formula	space group	case	functional	computed band gap [eV]	measured
trigonal GaAl2N3	P3m1	-2% uniaxial strain along [0001]	PBEsol+D3	3.03	GaAl2N3 (alloy, P63mc): band gap 4.87 eV (film, optical transmittance and reflectance)
orthorhombic B3N2P	Imm2	+3.6% biaxial strain in the (100) plane	GW (G0W0@HSE06)	1.57	-
monoclinic CsRbK2Cl4	P2/m	-	DSH	8.77	-
orthorhombic RbHS	Cmcm	-2% biaxial strain in the (001) plane	GGA-PBEsol	2.93	-
orthorhombic ReNi2	Cmcm	-	r²SCAN	0.00	-
PdNiGe	P4/nmm	+0.5% uniaxial strain along [110]	TASK	0.00	-
BaLiCu2	R3m	-	r²SCAN	0.00	-
TiVNi	I4mm	on the lattice of TiNbNi	GGA-PBEsol	0.00	-
trigonal SrZn2F6	P-31m	-2% uniaxial strain along [1-100]	GGA-PBEsol	4.61	-
monoclinic Cu2VTe3S	Cm	-	optB88-vdW	0.00	-
AgSn	P2/m	-	HISS	0.00	-
γ-Ge2SiN4	-	-	HSE	3.05	-
trigonal HfZrNbTe6	P3m1	-	optPBE-vdW	0.00	-
SnGe	Pmna	-1% uniaxial strain along [010]	HSE	0.00	-
rhombohedral NaZnSeH	R-3m	+1.5% biaxial strain in the (11-20) plane	M06-SX	3.64	-
tetragonal RuSn2	I4/mcm	-1.6% biaxial strain in the (100) plane	HSE	0.00	-
tetragonal La2Zr2O5Te2	I4/mmm	at 12 GPa	CAM-B3LYP	3.98	-
tetragonal CaCdSi2N4	I-4	-	B3PW91	3.78	-
orthorhombic Al2Se3	Imm2	-	PBE0	3.19	Al2Se3 (α): band gap 3.1 eV
ScInAl2N4	P2/m	+1% biaxial strain in the (001) plane	OFR2	2.02	-
Ta2VCo2Mo	C2/m	-	HSE	0.00	-
Ca2Cu3	Immm	-	HSE12s	0.00	-
Li2HgBr4	P-42m	-	HSE	3.36	-
BaPdO3	P63mc	-	LDA (VWN)	1.48	-